Simulation summary

| Compound | Space group | Theory | Bulk elastic modulus [GPa] | lab value |
|---|---|---|---|---|
| CsCl-type LiPd | Pm-3m | r2SCAN | 82 | - |
| Zr5MnSi3 | No. 189 | r2SCAN | 127 | - |
| Mn4Ni7Ge6 | Im-3m | r2SCAN | 138 | - |
| Hf3TiWC4 | No. 8 | r2SCAN | 227 | - |
| Ca2Cu3Be4Al3 | No. 65 | r2SCAN | 90 | - |
| iron(III) arsenate | No. 2 | r²SCAN+U | 37 | - |
| Ba5Hf4TaN10 | P4/n | r²SCAN+rVV10 | 119 | - |
| Al3RuO6 | No. 148 | r2SCAN | 255 | - |
| NaIrS2 | No. 166 | r²SCAN+rVV10 | 81 | - |
| KGaTi3O8 | P2/m | r2SCAN | 141 | - |
| rhombohedral elemental bismuth | No. 166 | r²SCAN+rVV10 | 35 | bulk modulus 34.23 GPa (single crystal, 4.2 K, from ultrasonic pulse-echo elastic constants) |
| TaNb2Sn | P4/nmm | r2SCAN | 155 | - |